HSE gives Al₃Si₂O₇(OH)₃ (P1̄) a theoretical band gap of 7.7 eV.
HSE predicts that NH₄NaLi₂(SO₄)₂ (C2) has a theoretical band gap of 7.2 eV.
HSE predicts that ZrP2O6F2 (P-3m1) has a theoretical band gap of 6.0 eV.
r²SCAN predicts that Ba₂Rh₃IrSb₄ (P4̄m2) has a theoretical band gap of 0.0 eV.
HSE gives CoRh₆Ga (C2/m) a theoretical band gap of 0.0 eV.
r²SCAN predicts that ZrCuIn₂ (P4/mmm) has a theoretical band gap of 0.0 eV.
HSE gives Rb₂HfSb₂O₆ (C2/m) a theoretical band gap of 4.1 eV.
r²SCAN predicts that CdSiO₃ (P2₁/c) has a theoretical band gap of 3.3 eV. Experimentally, it has a band gap of 5.1 eV (powder, 10 K, synchrotron UV-VUV luminescence excitation edge).
r²SCAN gives YAuIn (P63/mmc) a theoretical band gap of 0.0 eV.
HSE gives Ba₁₁Nb₆S₂₈ (P1) a theoretical band gap of 1.2 eV.
r²SCAN gives Mn₆AlSi (P4/mmm) a theoretical band gap of 0.0 eV.
HSE gives Ba3Zr2S7 (P42/mnm) a theoretical band gap of 1.6 eV. Measurements on it find a band gap of 1.28 eV (single crystal, 295 K, photoluminescence peak).